{"compound": "GeSSe", "system": "nanosheet, uniaxial strain of +1.2% in the sheet plane, transverse to the shortest primitive vector", "method": "CHGNet 0.3.0 (machine-learned potential)", "remark": "without LO-TO splitting", "ω_max(Γ) [cm⁻¹]": 274}
{"compound": "HfZrSn2Se8", "system": "nanosheet, uniaxial strain of -1.2% in the sheet plane, transverse to the shortest primitive vector", "method": "MACE-MPA-0 (machine-learned potential)", "remark": "without LO-TO splitting", "ω_max(Γ) [cm⁻¹]": 206}
{"compound": "orthorhombic CoAuB2", "space_group": "Amm2, #38", "method": "MACE-MPA-0 (machine-learned potential)", "remark": "without LO-TO splitting", "ω_max(Γ) [cm⁻¹]": 698}
{"compound": "monoclinic In2GaAl3Sb6", "space_group": "Cm, #8", "method": "PET-MAD-S 1.6 (machine-learned potential)", "remark": "without LO-TO splitting", "ω_max(Γ) [cm⁻¹]": 314}
{"compound": "alpha′-Ag3In", "space_group": "Pm-3m, #221", "method": "optB88-vdW", "remark": "without LO-TO splitting", "ω_max(Γ) [cm⁻¹]": 152}
{"compound": "tetragonal AlHf2TaO8", "space_group": "I-4, #82", "method": "MACE-MPA-0 (machine-learned potential)", "remark": "without LO-TO splitting", "ω_max(Γ) [cm⁻¹]": 795}
{"compound": "orthorhombic MoGa2B2", "space_group": "Imm2, #44", "method": "PET-OMat-S (machine-learned potential)", "remark": "without LO-TO splitting", "ω_max(Γ) [cm⁻¹]": 809}
{"compound": "InBNP", "space_group": "P3m1", "method": "DFT (PBE)", "remark": "without LO-TO splitting", "ω_max(Γ) [cm⁻¹]": 903}
{"compound": "Ge", "space_group": "P63/mmc", "method": "r2SCAN meta-GGA", "remark": "without LO-TO splitting", "ω_max(Γ) [cm⁻¹]": 106, "experiment": "Ge (diamond, Fd-3m): highest zone-centre phonon 300.7 cm⁻¹ (single crystal, 298 K, Raman scattering)"}
{"compound": "cubic LiPdGa2", "space_group": "Fm-3m, #225", "system": "at 10 gigapascals", "method": "PET-OMat-S (machine-learned potential)", "remark": "without LO-TO splitting", "ω_max(Γ) [cm⁻¹]": 394}
{"compound": "orthorhombic InAlPSb", "space_group": "Pmm2, #25", "system": "(001)-plane biaxial strain: +2%", "method": "PET-OMat-S (machine-learned potential)", "remark": "without LO-TO splitting", "ω_max(Γ) [cm⁻¹]": 333}
{"compound": "trigonal calcium digermanide", "space_group": "P-3m1, #164", "method": "PET-OMAD-S (machine-learned potential)", "remark": "without LO-TO splitting", "ω_max(Γ) [cm⁻¹]": 231}
{"compound": "YLuO3", "space_group": "R-3c", "method": "SevenNet-0+D3(BJ) (machine-learned potential)", "remark": "without LO-TO splitting", "ω_max(Γ) [cm⁻¹]": 646}
{"compound": "w-boron nitride", "space_group": "P63mc, #186", "system": "+3% [0001] uniaxial strain, lateral dimensions fixed", "method": "PBEsol+D3(BJ)", "remark": "without LO-TO splitting", "ω_max(Γ) [cm⁻¹]": 1101, "experiment": "unstrained BN (hexagonal, AA' stacking, P63/mmc): highest zone-centre phonon 1366 cm⁻¹ (Raman spectroscopy)"}
{"compound": "tetragonal Ca4AlBi", "space_group": "P4mm, #99", "method": "PET-MAD-S 1.6 (machine-learned potential)", "remark": "without LO-TO splitting", "ω_max(Γ) [cm⁻¹]": 229}
{"compound": "rock-salt scandium monoarsenide", "method": "r2SCAN+rVV10", "remark": "without LO-TO splitting", "ω_max(Γ) [cm⁻¹]": 238}